DFT results

| compound | symmetry | case | theory | remark | result | expt. |
|---|---|---|---|---|---|---|
| TaWMo5 | I4mm | neutral W monovacancy, calculated in a cell of 35 atoms | r²SCAN | - | average outward displacement of the defect's nearest neighbors -0.022 Å; maximum host-atom displacement Δr_max 0.030 Å | - |
| BeMg2SeS2 | Cm | - | N12-SX | - | theoretical electronic band gap 4.14 eV | - |
| Ti4Ga2CN | P-3m1 | vanadium at the Ti position (next to 3 C), 1 in every 16 substituted | LDA | doubtful: it includes the strain energy of another functional's geometry | ΔE_sub 0.46 eV | - |
| Pd7Te | Fm-3m | - | HSE12s | - | electronic density of states near the Fermi level (within about 0.4 eV) 0.921 states/eV per atom | - |
| ScRuPb2O6 | P21/c | neutral Sc-on-Pb antisite, 40-atom cell | HSE | not the ground state | net spin magnetisation per cell 11 Bohr magnetons; largest single-site spin moment (m_max) 1.700 Bohr magnetons | - |
| Bi2Se3 | R-3c | neutral interstitial Se, selenium-rich, 30 atoms/cell | SevenNet-l3i5 (machine-learned potential) | - | formation enthalpy 0.36 eV | - |
| V3C | Cmcm | Ta at the vanadium position (15-fold site), 1 in every 18 substituted | r²SCAN | - | unit-cell parameter a 2.997 Å; length of lattice vector b 8.540 Å; c-axis lattice parameter 6.826 Å; average bond length at the dopant site (15 nearest neighbors) 2.708 Å; atomic volume change ΔΩ/Ω0 1.829 % | - |
| SnSe | I4/m | - | GW (G₀W₀@r²SCAN) | - | theoretical smallest direct gap 1.900 eV | SnSe (orthorhombic (GeS-type, Pnma)): smallest direct gap = 1.07 eV (single crystal, 20 K, photoreflectance) |